First-principles data

monoclinic MnFe2Al2O7 in Cc; PBE+U; volume per atom: 13.2 Å^3/atom
cuprite-type silver(I) oxide; DFT-PBEsol; a-axis lattice constant: 4.703 Å; volumetric mass density: 7.397 g/cm^3; mean distance to the closest neighbouring atom: 2.037 Å [experiment: a = 4.73 Å (cuprite type), density = 7.14 g/cm³ (298 K)]
monoclinic HfTaC2 in P2/m, P2/m ordering; PET-MAD-S 1.6 (machine-learned potential); isotropic shear modulus μ (Hill approximation): 154.7 GPa; isotropic Young's modulus in the Voigt–Reuss–Hill (VRH) scheme: 381.1 GPa; highest phonon frequency at q = 0 for the cell used in the calculation: 643.5 cm^-1; total energy with respect to the Pm-ordered phase: -1.907 meV per atom; polycrystalline Poisson's ratio ν (Hill average): 0.232; longitudinal wave velocity of the polycrystalline aggregate: 5.707 km/s [experiment: HfTaC2 (alloy, Fm-3m): Young's modulus = 559.3 GPa]
hexagonal ZnTiSn in P6_3/mmc; RPBE; magnetic moment: 0.30 μB/atom
Sr2HfSnO6 in P4/m; DFT-PBEsol; volume per atom: 13.4 Å^3/atom
SnGeSeTe, sheet, +2% uniaxial strain along a shortest lattice vector; rev-vdW-DF2; strain energy E_s: 1.391 meV per atom; in-plane uniaxial stress (+ tensile, − compressive): 0.967 N/m
monoclinic Ta2O5 (tantala) in C2/m, (100)-plane biaxial strain: +2%, cell clamped out of plane; optB86b-vdW; electron effective mass: 0.73 m_0
orthorhombic KNaTaNbO6 in Pmmm; MACE-MPA-0 (machine-learned potential); volume per atom: 13.0 Å^3/atom
monoclinic In2GaAlSe6 in Cm; RPBE; calculated minimum direct energy gap: 0.967 eV
trigonal C5Si3 in P3m1, P = 2 GPa; DFT-PBE; a-axis lattice constant: 2.651 Å; unit-cell parameter c: 12.01 Å; volumetric mass density: 3.279 g/cm^3; mean distance to the closest neighbouring atom: 1.740 Å
GeS (germanium monosulfide), freestanding sheet, keeping the GeSe lattice; DFT-PBE; lowest optical-branch frequency at the BZ center (negative for an imaginary mode): 79.41 cm^-1
K2SiF6 in Fm-3m, +1% biaxial strain in the (111) plane; GLLB-SC; calculated minimum direct energy gap: 14.01 eV [experiment: unstrained K2SiF6 (Fm-3m): optical gap = 9.6 eV (powder, 7.3 K, exciton peak in synchrotron VUV luminescence excitation spectrum)]